Simulation summary

r2SCAN gives monoclinic CaZnAl (space group No. 12) a volume per atom of 21.5 Å³/atom.

r2SCAN predicts that tetragonal BaRuIrGe$_{2}$ (space group No. 119) has an a of 4.295 angstrom, a lattice parameter c of 11.41 angstrom, a density ρ of 9.090 g/cm^3 and an average nearest-neighbor distance of 2.646 angstrom.

r²SCAN+D3(BJ) predicts that HfTeHBr (space group R3m) has a heat of formation of -1.12 eV atom⁻¹.

SCAN predicts that rhombohedral In$_{2}$GaAlP$_{4}$ (space group No. 160) has a calculated band-gap energy of 1.23 eV. Experimentally, Al0.25Ga0.25In0.5P (alloy, F-43m) has a band gap of 2.25 eV (disordered alloy, at direct-indirect crossover composition).

rVV10 predicts that hexagonal Ga$_{4}$Se$_{3}$S (space group No. 186) (+2.4% (0001) biaxial strain, out-of-plane dimension fixed) has an energy difference ΔE with respect to the unstrained lattice of 9.504 meV/atom and a mean in-plane normal stress in the tension-positive convention of 2.404 GPa.

r2SCAN predicts that tetragonal NaAgIn$_{2}$S$_{4}$ (space group No. 82) has a m$_{e}$* of 0.21 m_0.

PBEsol+D3(BJ) predicts that rhombohedral Mg$_{3}$CdSTe$_{3}$ (space group No. 160) has a m$_{e}$* of 0.17 m_0.

MACE-MPA-0 (machine-learned potential) gives tetragonal NaCuC$_{2}$ (space group No. 123) (+1% [100] uniaxial strain) a volume per atom of 17.9 Å³/atom.

r2SCAN gives orthorhombic ScCo$_{2}$CSi (space group No. 42) a DOS within ~0.4 eV of E$_{F}$ of 0.473 states/eV per atom and a highest Gamma-point phonon wavenumber of the calculated cell of 549.9 1/cm.

TASK gives orthorhombic Ba$_{2}$Mg$_{3}$CdSb$_{4}$ (space group No. 21) a m$_{e}$* of 0.32 m_0.

r2SCAN predicts that monoclinic BaSrLa$_{2}$Au$_{4}$Sn$_{4}$ (space group No. 12) has a DOS within ~0.4 eV of E$_{F}$ of 0.477 states/eV per atom and a highest Gamma-point phonon wavenumber of the calculated cell of 163.9 1/cm.

TM predicts that rhombohedral MgCd$_{6}$SeTe$_{6}$ (space group No. 160) has a calculated smallest direct gap of 0.976 eV.

PBEsol gives tetragonal MoNi$_{2}$Al (space group No. 123) (remark: without LO-TO splitting) a highest optical phonon frequency at Γ of 329 1/cm.

PBEsol+DMFT predicts that tetragonal MoPt$_{2}$ (space group No. 139) (in the unit cell of TaPt$_{2}$) has a calculated band-gap energy of 0.00 eV.

HSE06 gives triclinic MgCdSeS (space group No. 1) (remark: without LO-TO splitting) a highest optical phonon frequency at Γ of 350 1/cm.

SevenNet-l3i5 (machine-learned potential) gives tetragonal RhAg$_{5}$ (space group No. 123) a heat of formation of 0.13 eV atom⁻¹.

HSE06 gives Ir3Ge (space group I4/mcm) a compression modulus of 323 GPa.

r²SCAN+SOC predicts that tetragonal Sc$_{3}$Zn$_{2}$Ga (space group No. 123) has a calculated band-gap energy of 0.00 eV.

PBEsol gives tetragonal Y$_{2}$ScAg (space group No. 99) a Debye temperature from elastic constants of 234.1 K.

PBEsol predicts that tetragonal CaScTaPt$_{2}$ (space group No. 119) has a compression modulus of 124 GPa.

MS-PBEl gives C54 TiSi2 (space group Fddd) (-2.4% biaxial strain in the (001) plane) a volume per atom of 13.5 Å³/atom. Experimentally, unstrained TiSi2 (Fddd) has a volume of 14.14 Å³/atom (diffraction).

PBEsol gives Bi2OTe2 (space group Cmc21) (remark: without LO-TO splitting) a highest optical phonon frequency at Γ of 443 1/cm.

HSE06 predicts that monoclinic LaScInN$_{3}$ (space group No. 10) has a calculated band-gap energy of 1.29 eV.

r²SCAN+D3(BJ)-ATM predicts that monoclinic CaSb$_{2}$O$_{6}$ (space group No. 12) (remark: doubtful: it includes the strain energy of another functional's geometry) has a heat of formation of -1.98 eV atom⁻¹.

PBEsol gives tetragonal MnOsAl (space group No. 129) a DOS within ~0.2 eV of E$_{F}$ of 0.882 states/eV per atom.

r²SCAN+rVV10 gives orthorhombic MoMnIrGe (space group No. 44) (remark: doubtful) a volume per atom of 13.9 Å³/atom.

PBEsol gives orthorhombic Ca$_{2}$ZnNi$_{2}$ (space group No. 71) (under biaxial strain of -0.8% in the (100) plane) a DOS within ~0.2 eV of E$_{F}$ of 0.513 states/eV per atom, an energy difference ΔE with respect to the unstrained lattice of 0.627 meV/atom and a mean in-plane normal stress in the tension-positive convention of -0.770 GPa.

CHGNet 0.3.0+D3(BJ) (machine-learned potential) predicts that trigonal BaPbWO$_{6}$ (space group No. 149) has a lowest optical phonon frequency at Γ (imaginary shown as negative) of 81.96 1/cm.

r2SCAN predicts that orthorhombic Sn$_{3}$Si$_{2}$ (space group No. 44) has a distance from Si to its farthest first-shell neighbor of 2.627 angstrom.

r²SCAN+rVV10 predicts that trigonal V$_{3}$PtS$_{3}$Se$_{5}$ (space group No. 156) (in the unit cell of Sn$_{3}$PtS$_{3}$Se$_{5}$) has an average nearest-neighbor distance of 2.497 angstrom and an average V-site bond length (6 nearest neighbors) of 2.532 angstrom.

PBEsol gives SrCaBi2O6 (space group R3) (-2.25% biaxial strain in the (10-10) plane, other dimensions held) an energy difference ΔE with respect to the unstrained lattice of 9.915 meV/atom and a mean in-plane normal stress in the tension-positive convention of -4.927 GPa.

PBEsol predicts that triclinic Cu$_{2}$ZnGeTe$_{2}$Se$_{2}$ (space group No. 1) has a volume per atom of 23.9 Å³/atom.